| formula | symmetry | functional | average volume per atom [Å^3/atom] | experimental value |
|---|---|---|---|---|
| orthorhombic Cu8GeS6 | - | r²SCAN | 16 | volume = 16.14 Å³/atom (diffraction) |
| Rh2O3(II)-type gallium oxide | - | r²SCAN | 9 | Ga2O3 (C2/m): volume = 10.44 Å³/atom (273 K, diffraction) |
| Pd72GeSi23 | P1 | r²SCAN | 15 | - |
| lead tellurite | P41 | HSE06+D3 | 16 | PbTeO3 (C2/c): volume = 17.46 Å³/atom (295 K, diffraction) |
| Ca6TiO8 | Fm-3m | HSE | 14 | - |
| W3B2 | Cmmm | r²SCAN | 11 | - |
| ordered InTe0.5S2.5 | P1 | r²SCAN+rVV10 | 28 | - |
| Ba2La2O5 | Pnma | r²SCAN | 21 | - |
| NbGeAs | P4/nmm | r²SCAN | 17 | - |
| Nb8Re | I4/mmm | r²SCAN | 18 | - |
| pentacopper silicide | P-62m | GGA-PBEsol | 11 | - |
| NiB31N32 | C2 | r²SCAN+rVV10 | 9 | - |
| Ba2YInTe5 | Cmc21 | r²SCAN | 37 | volume = 35.49 Å³/atom (153 K, diffraction) |
| Ag7Al3 | C2/m | r²SCAN | 17 | - |
| Sc7Au2Te2 | Imm2 | r²SCAN+rVV10 | 23 | - |
| C49 titanium disilicide | - | r²SCAN+rVV10 | 14 | TiSi2 (Fddd): volume = 14.14 Å³/atom (diffraction) |